Computed values

When orthorhombic NiCoHfSi2 [Cccm] (-1.2% biaxial strain parallel to (001)) is calculated with PBEsol, the density of states within about 0.2 eV of the Fermi level is 0.596 states/eV per atom, the energy relative to the unstrained cell is 4.924 meV/atom and the mean in-plane stress, positive in tension is -4.863 GPa.

We ran LDA on tetragonal FeMoTi6 [I4/mmm] (uniaxial strain ∥ [001]: +2.25%) and found that its density of states within about 0.2 eV of the Fermi level is 1.437 states/eV per atom.

We ran HSE06 on fluorite-type platinum dialuminide and found that its density of states within about 0.2 eV of the Fermi level is 0.327 states/eV per atom and its mean Fermi velocity is 12.10 10⁵ m/s.

When hexagonal ZnAu5 [P-62m] is calculated with optB88-vdW, the density of states within about 0.2 eV of the Fermi level is 0.281 states/eV per atom.

We ran PBEsol on HfAu5Zn4 [P4/mmm] and found that its density of states within about 0.2 eV of the Fermi level is 0.377 states/eV per atom.

We ran PBEsol on tetragonal CuNa5N2 [I4/mmm] (pressurized to 2 GPa) and found that its density of states within about 0.2 eV of the Fermi level is 0.397 states/eV per atom.

When rhombohedral Ta5C3P2 [R-3m] (uniaxial strain ∥ [0001]: -1.5%) is calculated with r²SCAN, the density of states within about 0.2 eV of the Fermi level is 0.265 states/eV per atom, the energy relative to the unstrained cell is 3.125 meV/atom and the uniaxial stress, positive in tension is -5.154 GPa.

When rhombohedral Al4Rh2Mn [R-3m] is calculated with OFR2, the density of states within about 0.2 eV of the Fermi level is 0.316 states/eV per atom, the spin polarisation near the Fermi level is -20.76 % and the largest spin moment on one atom is 3.127 μB.

We ran r2SCAN+rVV10 on Zr2O [P-3m1] (on the lattice of Ti2O) and found that its density of states within about 0.2 eV of the Fermi level is 0.438 states/eV per atom and its mean Fermi velocity is 4.261 10⁵ m/s.

We ran r²SCAN on La2Ir3CuGa4 [P-4m2] (+2% biaxial strain in the (110) plane) and found that its density of states within about 0.2 eV of the Fermi level is 0.670 states/eV per atom, its energy relative to the unstrained cell is 3.618 meV/atom and its mean in-plane stress, positive in tension is 1.580 GPa.

We ran SG4 on tetragonal TiSi (titanium monosilicide) [P4/mmm] and found that its density of states within about 0.2 eV of the Fermi level is 0.544 states/eV per atom.

When orthorhombic MnReV6 [Cmmm] is calculated with OFR2, the density of states within about 0.2 eV of the Fermi level is 0.832 states/eV per atom.

We ran PBEsol on EuMg5 [C2/m] (remark: doubtful) and found that its density of states within about 0.2 eV of the Fermi level is 0.727 states/eV per atom.

As measured, NbO2 (tetragonal, I41/a) has a shear modulus of 97.7 GPa (298 K, Hill average from single-crystal constants, ultrasonic pulse) and a Poisson's ratio of 0.319 (296 K, Hill average from single-crystal constants, ultrasonic pulse). When NbO2 [Fm-3m] is calculated with PBEsol, the density of states within about 0.2 eV of the Fermi level is 1.161 states/eV per atom, the mean Fermi velocity is 1.920 10⁵ m/s, the shear modulus (Hill average) is 65.38 GPa, the Young's modulus (Hill average) is 182.2 GPa, the energy relative to the I41/a structure is 203.5 meV/atom and the Poisson's ratio (Hill average) is 0.394.

We ran WC on C15 V2Ta and found that its density of states within about 0.2 eV of the Fermi level is 1.566 states/eV per atom.

We ran PBEsol on La2MnO4 [I4/mmm] and found that its density of states within about 0.2 eV of the Fermi level is 0.331 states/eV per atom, its spin polarisation near the Fermi level is -62.25 % and its largest spin moment on one atom is 3.222 μB.

When YScAu2Cd2 [P4/mmm] (+3% biaxial strain in the (110) plane) is calculated with HSE06, the density of states within about 0.2 eV of the Fermi level is 0.324 states/eV per atom.

Experiment gives CsCo2Se2 (I4/mmm) an ordered moment of 0.772 μB (single crystal, for Co, 10 K, single-crystal neutron diffraction). When CsCo2Se2 [I4/mmm] is calculated with MS-PBEl (remark: doubtful: it relaxed to a cell whose proportions differ from the given one's by over 8%), the density of states within about 0.2 eV of the Fermi level is 0.385 states/eV per atom, the spin polarisation near the Fermi level is -11.18 % and the largest spin moment on one atom is 2.188 μB.

We ran HSE03 on Ti2VRuN4 [P-6m2] and found that its density of states within about 0.2 eV of the Fermi level is 0.245 states/eV per atom.

When tetragonal Fe7Si [I4/mmm] is calculated with BEEF-vdW, the density of states within about 0.2 eV of the Fermi level is 0.854 states/eV per atom, the spin polarisation near the Fermi level is -31.49 % and the largest spin moment on one atom is 2.465 μB.

When cubic Pt3Zr is calculated with PBEsol, the density of states within about 0.2 eV of the Fermi level is 0.163 states/eV per atom, the mean Fermi velocity is 3.781 10⁵ m/s, the shear modulus (Hill average) is 119.2 GPa, the Young's modulus (Hill average) is 308.9 GPa, the elastic constant C11 is 378.7 GPa and the elastic constant C12 is 187.8 GPa.

We ran EV93 on trigonal Co4Fe3Si2 [P-3m1] and found that its density of states within about 0.2 eV of the Fermi level is 0.466 states/eV per atom, its spin polarisation near the Fermi level is -11.16 % and its largest spin moment on one atom is 2.787 μB.

When Nb3Ta2Mo4 [P-3m1] is calculated with optB86b-vdW (remark: doubtful), the density of states within about 0.2 eV of the Fermi level is 0.669 states/eV per atom.

When rhombohedral Cr2Ti2HfN5 [R-3m] is calculated with HSE06 (remark: not the ground state), the density of states within about 0.2 eV of the Fermi level is 0.177 states/eV per atom and the largest spin moment on one atom is 2.521 μB.

When cubic AgPdZrMg [F-43m] (with the lattice vectors of MgZrPdZn) is calculated with MS-B86bl, the density of states within about 0.2 eV of the Fermi level is 0.704 states/eV per atom and the mean Fermi velocity is 4.390 10⁵ m/s.

When monoclinic Cu2NiCo2 [C2/m] is calculated with PBEsol, the density of states within about 0.2 eV of the Fermi level is 1.038 states/eV per atom, the spin polarisation near the Fermi level is -67.98 % and the largest spin moment on one atom is 1.550 μB.

We ran PBEsol on orthorhombic GaPtCoU2 [Pmc21] and found that its density of states within about 0.2 eV of the Fermi level is 1.681 states/eV per atom, its spin polarisation near the Fermi level is 6.84 % and its largest spin moment on one atom is 0.333 μB.

When monoclinic SnMgAs2 [Cm] is calculated with PBEsol (remark: doubtful: it relaxed to a cell whose proportions differ from the given one's by over 8%), the density of states within about 0.2 eV of the Fermi level is 0.097 states/eV per atom.

When tetragonal GeSiC [I41md] is calculated with HSE12, the density of states within about 0.2 eV of the Fermi level is 0.046 states/eV per atom.

We ran SOGGA on cubic PdHf3 [Pm-3n] and found that its density of states within about 0.2 eV of the Fermi level is 1.143 states/eV per atom.

When rhombohedral Mo2Cr4Nb [R-3m] (with the lattice vectors of VCr4Mo2) is calculated with vdW-DF-C09, the density of states within about 0.2 eV of the Fermi level is 0.616 states/eV per atom.

When tetragonal Al5Rh2Ta [I4/mmm] (pressurized to 6 GPa) is calculated with WC, the density of states within about 0.2 eV of the Fermi level is 0.166 states/eV per atom.